| crystal | symmetry | case | method | volume [Å³ per atom] | lab value |
|---|---|---|---|---|---|
| cubic perovskite yttrium orthoaluminate | Pm-3m, no. 221 | at 20 GPa | SevenNet-0+D3(BJ) (machine-learned potential) | 9 | YAlO3 (P63/mmc) at ambient pressure: volume 12.34 Å³/atom (diffraction) |
| intermetallic Ni2InSn | Fm-3m, no. 225 | +1% biaxial strain in the (001) plane | PET-OMat-S (machine-learned potential) | 16 | - |
| ordered Hf0.75Zr0.25Se2 | P-42m, no. 111 | - | r2SCAN meta-GGA | 24 | - |
| Zr2GeSiO8 | P3, no. 143 | -0.75% uniaxial strain along [11-20] | DFT (PBEsol) | 24 | - |
| zirconium silicate | P2, no. 3 | - | rigid-ion Morse (force field) | 20 | ZrSiO4 (I41/amd): volume 10.94 Å³/atom (diffraction) |
| gallium aluminum nitride GaAl2N3 | P3m1, no. 156 | +1% uniaxial strain along [0001] | DFT (PBE) | 11 | - |
| ScInN2 | P4/mmm | - | PET-OMat-S (machine-learned potential) | 12 | - |
| cobalt nickel silicide CoNi3Si4 | Pmc2_1, no. 26 | +1.6% biaxial strain in the (001) plane | SevenNet-l3i5 (machine-learned potential) | 12 | - |